Calculated properties

- KInP2S7 [C2]: evGW@r2SCAN computed direct gap Eg,dir 4.146 eV
- CaMn2O5 [Pmmn], +3% strain along [001], no Poisson relaxation: HSE computed direct gap Eg,dir 2.137 eV, maximum local spin moment 2.846 Bohr magnetons
- As2SSe2 [R-3m], 4 GPa: N12-SX computed direct gap Eg,dir 0.558 eV
- WS2F2 [Cmcm]: SCAN computed direct gap Eg,dir 1.577 eV
- CsTlAg2Br4 [I222]: HSE (remark: doubtful: this method may have relaxed the cell to another structure than the given one) computed direct gap Eg,dir 4.178 eV, Voigt–Reuss–Hill shear modulus 2.17 GPa, Hill-averaged Young's modulus 5.92 GPa
- C7H6N4Se [P-1]: HSE06+D3(BJ) computed direct gap Eg,dir 2.544 eV
- Cd2Sn3ZnO6 [P4mm]: r2SCAN+rVV10 computed direct gap Eg,dir 1.260 eV
- zirconium trisulphide (ZrS3) [P2_1/m], -2.25% strain along [001], no Poisson relaxation: GFN1-xTB (tight binding) (remark: doubtful: it relaxed to a cell whose proportions differ from the given one's by over 8%) computed direct gap Eg,dir 1.169 eV [experiment: unstrained ZrS3 (ZrSe3 type, P21/m): smallest direct gap = 2.57 eV (single crystal, E perpendicular to b, optical absorption)]
- SbSO [I4/mmm], keeping the BiSO lattice: HSE computed direct gap Eg,dir 1.238 eV
- C16H20S2 [P-1], 1 GPa: HSE06+D3(BJ) computed direct gap Eg,dir 3.290 eV
- sodium octafluorotantalate (Na3TaF8) [C2/c], 8 GPa: HSE computed direct gap Eg,dir 6.843 eV
- Mg2NaAlSe4 [I-42m], keeping the Mg2AgAlSe4 lattice: PBE0 computed direct gap Eg,dir 4.510 eV
- GaS [R-3m], +2% biaxial strain in the (10-10) plane: HSE06+D3 computed direct gap Eg,dir 2.645 eV, hole conductivity effective mass (directional harmonic mean) 0.604 m₀, energy relative to the unstrained structure 3.599 meV per atom, average in-plane stress (tensile positive) 1.527 GPa [experiment: GaS (3-layer polytype, R-3m): band gap = 2.55 eV (film, room-temperature photoluminescence)]
- Mo2S2SeTe, 2D sheet: r2SCAN+rVV10 computed direct gap Eg,dir 1.541 eV
- Ge3AsO4F3 [R3], 8 GPa: HSE computed direct gap Eg,dir 4.612 eV
- Hf2SnS5Se [P3m1], (0001) in-plane biaxial strain of -1.5%: HSE06+D3 computed direct gap Eg,dir 2.154 eV, hole conductivity effective mass (directional harmonic mean) 0.308 m₀, energy relative to the unstrained structure 5.801 meV per atom, average in-plane stress (tensile positive) -2.603 GPa